Calculated properties

- InGa₃Al₄As₈ [Pm, #6]: TASK calculated largest Eg near the Fermi energy 1.805 eV, calculated electronic gap between occupied and empty levels 1.805 eV
- Zn₄S₃Se [R3m, #160]: HSE calculated largest Eg near the Fermi energy 2.737 eV, calculated electronic gap between occupied and empty levels 2.737 eV
- beta-BeO, Pt at the Be position (Pt_Be), 1 in 32: HSE calculated largest Eg near the Fermi energy 2.567 eV, calculated electronic gap between occupied and empty levels 2.383 eV, total magnetic moment per cell 2 μ_B; vs observed: undoped BeO (wurtzite, P63mc): band gap 10.6 eV
- SiS₂ [P2₁/c, #14], vanadium at the Si position, 1 in 12: DD-PBE0 calculated largest Eg near the Fermi energy 2.919 eV, calculated electronic gap between occupied and empty levels 2.919 eV, total magnetic moment per cell 1 μ_B, highest spin moment of any atom 1.013 μ_B
- CuBC₄N₄ [P-43m, #215], As at the B position (As_B), 1 in 4: B1WC calculated largest Eg near the Fermi energy 3.861 eV, calculated electronic gap between occupied and empty levels 3.861 eV
- YSc₂In₃N₆ [Pmm2, #25], As at the N position (As_N) (site 3 of 6), 1 in 12: BLYP calculated largest Eg near the Fermi energy 0.339 eV, calculated electronic gap between occupied and empty levels 0.339 eV
- ilmenite-type MgGeO₃, Ru at the Mg position (Ru_Mg), 1 in 8: HSE calculated largest Eg near the Fermi energy 2.977 eV, calculated electronic gap between occupied and empty levels 2.977 eV; vs observed: undoped MgGeO3 (Pbca): optical gap 5.68 eV (polycrystal, 295 K, diffuse reflectance)
- HfGeSiN₄ [Cm, #8], neutral Si monovacancy (V_Si) (4-fold site), 28-atom cell: HSE calculated largest Eg near the Fermi energy 1.133 eV, calculated electronic gap between occupied and empty levels 0.000 eV, total magnetic moment per cell 2 μ_B, highest spin moment of any atom 0.574 μ_B
- AgAlO₂ [P6₃/mmc, #194]: WC calculated largest Eg near the Fermi energy 1.541 eV, calculated electronic gap between occupied and empty levels 1.541 eV; vs observed: AgAlO2 (β, cristobalite type): band gap 2.83 eV
- NaLi₂InF₆ [R3, #146]: HSE calculated largest Eg near the Fermi energy 7.599 eV, calculated electronic gap between occupied and empty levels 7.599 eV
- In4Ga2P3As3 [Pm]: HSE12s calculated largest Eg near the Fermi energy 0.939 eV, calculated electronic gap between occupied and empty levels 0.939 eV
- MgCd₂STe₂ [Cm, #8], I at the Te position (I_Te) (next to 2 Cd and 2 Mg), 1 in 12: r2SCAN+D4 calculated largest Eg near the Fermi energy 1.530 eV, calculated electronic gap between occupied and empty levels 0.000 eV
- WO₃ [P6₃cm, #185]: HSE calculated largest Eg near the Fermi energy 3.228 eV, calculated electronic gap between occupied and empty levels 3.228 eV; vs observed: WO3 (monoclinic): band gap 2.6 eV (approximate value)
- TiSn₂Pt₂Se₁₀, neutral Se monovacancy (V_Se) (next to 1 Pt and 2 Sn) in a sheet, 30-atom cell: optB88-vdW calculated largest Eg near the Fermi energy 0.418 eV, calculated electronic gap between occupied and empty levels 0.000 eV
- BaBAsO5 [P3121]: DSH calculated largest Eg near the Fermi energy 8.187 eV, calculated electronic gap between occupied and empty levels 8.187 eV
- Ge₆S₃SeTe₂ [Pm, #6], neutral Ge monovacancy (V_Ge) (site 5 of 6), 24-atom cell: r²SCAN calculated largest Eg near the Fermi energy 0.639 eV, calculated electronic gap between occupied and empty levels 0.000 eV
- Sc₃InAl₃N₇ [Cm, #8], Zr at the Sc position (Zr_Sc) (site 3 of 3), 1 in 9: r2SCAN+rVV10 calculated largest Eg near the Fermi energy 1.752 eV, calculated electronic gap between occupied and empty levels 0.000 eV
- davemaoite (CaSiO₃) [Pm-3m, #221]: DD-RSH-CAM calculated largest Eg near the Fermi energy 7.318 eV, calculated electronic gap between occupied and empty levels 7.318 eV
- half-Heusler ZrNiGe [F-43m, #216], B at the Ge position (B_Ge), 1 in 8: HSE calculated largest Eg near the Fermi energy 0.737 eV, calculated electronic gap between occupied and empty levels 0.000 eV
- CaAl₂O₄ [P2₁/m, #11]: GW (G0W0@r2SCAN) calculated largest Eg near the Fermi energy 7.714 eV, calculated electronic gap between occupied and empty levels 7.714 eV
- cubic MgO₂: LAK calculated largest Eg near the Fermi energy 4.921 eV, calculated electronic gap between occupied and empty levels 4.921 eV; vs observed: MgO2 (Pa-3): optical gap 4.41 eV (nanostructure, UV-Vis absorption)
- NaAlI₄ [I-4, #82], Si at the Al position (Si_Al), 1 in 8: HSE calculated largest Eg near the Fermi energy 2.372 eV, calculated electronic gap between occupied and empty levels 0.958 eV, total magnetic moment per cell 1 μ_B, highest spin moment of any atom 0.225 μ_B
- Mg₃Cd₃Zn₂O₈ [Amm2, #38]: SOGGA11-X calculated largest Eg near the Fermi energy 4.046 eV, calculated electronic gap between occupied and empty levels 4.046 eV
- Cd7HgS7Se [Cm], neutral Cd vacancy (site 2 of 5), 32-atom cell: GGA-PBEsol calculated largest Eg near the Fermi energy 0.876 eV, calculated electronic gap between occupied and empty levels 0.000 eV
- CaSb₂F₁₂ [C2, #5], neutral O interstitial (Oᵢ), 45-atom cell: DFT-LDA calculated largest Eg near the Fermi energy 3.028 eV, calculated electronic gap between occupied and empty levels 3.028 eV
- Na₂ScSbSe₄ [P2/m, #10]: r2SCANh calculated largest Eg near the Fermi energy 1.988 eV, calculated electronic gap between occupied and empty levels 1.988 eV
- MgCd₄HgS₆ [Cm, #8], neutral S monovacancy (V_S) (site 2 of 6), 36-atom cell: HSE calculated largest Eg near the Fermi energy 2.115 eV, calculated electronic gap between occupied and empty levels 2.115 eV
- ilmenite-type ZnSiO₃, Ni at the Zn position (Ni_Zn), 1 in 8: HSE calculated largest Eg near the Fermi energy 5.715 eV, calculated electronic gap between occupied and empty levels 5.715 eV, total magnetic moment per cell 2 μ_B, highest spin moment of any atom 1.733 μ_B
- CaScCuSe₃ [Cmcm, #63], Pb at the Cu position (Pb_Cu), 1 in 6: DFT-LDA calculated largest Eg near the Fermi energy 0.721 eV, calculated electronic gap between occupied and empty levels 0.000 eV
- Ba₂LaNbO₆ [R-3, #148], neutral Nb-on-Ba antisite (Nb_Ba), 30-atom cell: r²SCAN calculated largest Eg near the Fermi energy 2.300 eV, calculated electronic gap between occupied and empty levels 0.000 eV
- tetragonal zircon BiVO₄ [I4₁/amd, #141], Co at the Bi position (Co_Bi), 12.5% Co: GGA-PBEsol (remark: doubtful) calculated largest Eg near the Fermi energy 0.804 eV
- MgCdZn₂Se₄ [I-42m, #121], Cu at the Mg position (Cu_Mg), 1 in 5: DFT-LDA (remark: doubtful: the moment doesn't fit the electron count, so bands are partly filled on this k-mesh) calculated largest Eg near the Fermi energy 0.926 eV, calculated electronic gap between occupied and empty levels 0.000 eV